Q: What does r2SCAN meta-GGA give for a randomly substituted solid solution of Gd<sub>2</sub>Si<sub>0.125</sub>Ge<sub>0.875</sub>O<sub>5</sub> (space group P2<sub>1</sub>/c, No. 14)?
A: The atomic volume is 14 Å³/atom.

Task: estimate the r2SCAN+rVV10 result for Bi<sub>2</sub>S<sub>3</sub> (space group C2/m, No. 12).
Answer: atomic volume 26 Å³/atom
In experiments on Bi2S3 (Pnma), the volume is 25.11 Å³/atom (diffraction).

Q: What does r2SCAN+rVV10 give for Au(SeO3)Cl (space group P-1)?
A: The atomic volume is 18 Å³/atom.
Measurements on it find a volume of 17.79 Å³/atom (diffraction).

Task: estimate the r2SCAN meta-GGA result for ZrAuGa (space group P-6m2, No. 187).
Answer: atomic volume 19 Å³/atom

Q: What does r2SCAN+rVV10 give for a random alloy of HgSe0.619Te0.381 (space group P3221)?
A: The atomic volume is 28 Å³/atom.

Q: What does r2SCAN meta-GGA give for Ge<sub>64</sub>O (space group P-43m, No. 215)?
A: The atomic volume is 23 Å³/atom.

Q: What does r2SCAN meta-GGA give for a randomly substituted solid solution of SnTe<sub>0.125</sub>O<sub>1.875</sub> (space group P4<sub>2</sub>/mnm, No. 136) (remark: The cell didn't keep the structure that is given, since its atoms moved up to 2.2 Å from their sites, so its values are those of a distorted form; The semilocal gap was 1.58 eV narrower at other k-points than at the end members' valleys, so the gap is too wide by about that)?
A: The atomic volume is 13 Å³/atom.

Q: What does r2SCAN meta-GGA give for a randomly substituted solid solution of Sc<sub>5</sub>Si<sub>0.75</sub>Ga<sub>2.25</sub> (space group P6<sub>3</sub>/mcm, No. 193)?
A: The atomic volume is 21 Å³/atom.

Q: What does r2SCAN+U give for a randomly substituted solid solution of Al<sub>1.5</sub>V<sub>0.5</sub>O<sub>3</sub> (space group R-3c, No. 167)?
A: The atomic volume is 9 Å³/atom.

Task: estimate the r2SCAN+rVV10 result for a randomly substituted solid solution of AgInS<sub>0.5</sub>Se<sub>1.5</sub> (space group I-42d, No. 122).
Answer: atomic volume 27 Å³/atom

Q: What does r2SCAN+rVV10 give for a random alloy of Sc2Te0.312S2.688 (space group Fddd)?
A: The atomic volume is 22 Å³/atom.

Task: estimate the r2SCAN+rVV10 result for V2SeS3 (space group C2/m).
Answer: atomic volume 19 Å³/atom

Q: What does r2SCAN+rVV10 give for a randomly substituted solid solution of Mg<sub>0.745</sub>Hg<sub>0.255</sub>S (space group F-43m, No. 216)?
A: The atomic volume is 23 Å³/atom.

Q: What does r2SCAN meta-GGA give for a randomly substituted solid solution of ZrSi<sub>0.25</sub>Ge<sub>0.75</sub> (space group Pnma, No. 62)?
A: The atomic volume is 18 Å³/atom.

Task: estimate the r2SCAN meta-GGA result for a random alloy of Gd2Ti0.75Sn1.25O7 (space group Fd-3m).
Answer: atomic volume 13 Å³/atom

Task: estimate the r2SCAN meta-GGA result for ZnFe5O8 (space group F-43m).
Answer: atomic volume 11 Å³/atom